Within DFT (PBEsol), Ni3Ag3Bi2 (space group Pm) is found to have a ρ of 11.23 g/cm³, an average nearest-neighbor distance of 2.613 Å, a cell length a of 5.573 Å, a b of 4.200 Å, a c lattice constant of 5.813 Å and a lattice angle β of the conventional cell of 94.12 °. Within rVV10, titanium(IV) carbide (TiC) (space group P3m1) is found to have a ρ of 4.343 g/cm³, an average nearest-neighbor distance of 1.917 Å, a cell length a of 2.922 Å, a c lattice constant of 9.288 Å and an average distance from the Ti site to the atoms in its nearest-neighbour shell of 2.043 Å. As measured, TiC (fcc, Fm-3m) has a density of 4.93 g/cm³. Within r2SCAN meta-GGA, defect chalcopyrite zinc indium selenide is found to have a ρ of 5.276 g/cm³, an average nearest-neighbor distance of 2.512 Å, a cell length a of 5.749 Å, a c lattice constant of 11.64 Å and an average distance from the Zn site to its 4 nearest neighbors of 2.474 Å. Measurements on ZnIn2Se4 (I-4) find a density of 5.44 g/cm³ (defect chalcopyrite) and a = 5.71 Å. Within DFT (PBEsol), SrAl2ZrO6 (space group R32) is found to have a ρ of 5.359 g/cm³, an average nearest-neighbor distance of 1.956 Å, a cell length a of 5.261 Å, a c lattice constant of 12.75 Å and an average distance from the Sr site to its 12 nearest neighbors of 2.651 Å. Within DFT (PBE), InVNAs (space group P3m1) is found to have a ρ of 5.666 g/cm³, an average nearest-neighbor distance of 2.269 Å, a cell length a of 3.179 Å, a c lattice constant of 8.526 Å and an average distance from the V site to its 3 nearest neighbors of 1.876 Å. nickel monoselenide (NiSe) (space group F-43m) was studied in rev-vdW-DF2, where its ρ equals 6.119 g/cm³, its average nearest-neighbor distance equals 2.298 Å, its cell length a equals 5.307 Å and its shortest Ni–X distance (X any atom) equals 2.298 Å. In the lab, NiSe (mäkinenite, R3m) shows a density of 7.23 g/cm³. HfVO4 (space group Pmc21) was studied in DFT (PBEsol), where its ρ equals 4.680 g/cm³, its average nearest-neighbor distance equals 1.864 Å, its cell length a equals 3.844 Å, its b equals 9.164 Å, its c lattice constant equals 5.912 Å and its average distance from the Hf site to its 5 nearest neighbors equals 2.007 Å. Within DFT (PBEsol), Sc3FeC4 (space group Immm) is found to have a ρ of 4.595 g/cm³, an average nearest-neighbor distance of 1.859 Å, a cell length a of 3.362 Å, a b of 4.299 Å, a c lattice constant of 11.94 Å and an average distance from the Fe site to its 4 nearest neighbors of 2.047 Å. Measurements on Sc3FeC4 (Immm) find a = 3.369, b = 4.382, c = 12.096 Å (293 K, X-ray diffraction, on the paper's own axes). NbPtS4 (space group P2/m) was studied in PBE+D3(BJ), where its ρ equals 6.108 g/cm³, its average nearest-neighbor distance equals 2.425 Å, its cell length a equals 5.429 Å, its b equals 3.498 Å, its c lattice constant equals 5.960 Å and its lattice angle β of the conventional cell equals 90.85 °. RuRhAl2 (space group Pm) was studied in r2SCAN meta-GGA, where its ρ equals 8.121 g/cm³, its average nearest-neighbor distance equals 2.563 Å, its cell length a equals 5.155 Å, its b equals 4.210 Å, its c lattice constant equals 7.290 Å and its lattice angle β of the conventional cell equals 90.01 °. Within DFT (PBEsol), bcc platinum is found to have a ρ of 21.31 g/cm³, an average nearest-neighbor distance of 2.703 Å, a cell length a of 3.121 Å and a shortest Pt–X distance (X any atom) of 2.703 Å. When Pt (cubic, Fm-3m) is measured, the density is 21.5 g/cm³ (298 K). LiSbS3 (space group R3c) was studied in r2SCAN meta-GGA, where its ρ equals 3.697 g/cm³, its average nearest-neighbor distance equals 2.482 Å, its cell length a equals 6.395 Å, its c lattice constant equals 17.11 Å and its average distance from the Sb site to its 3 nearest neighbors equals 2.470 Å.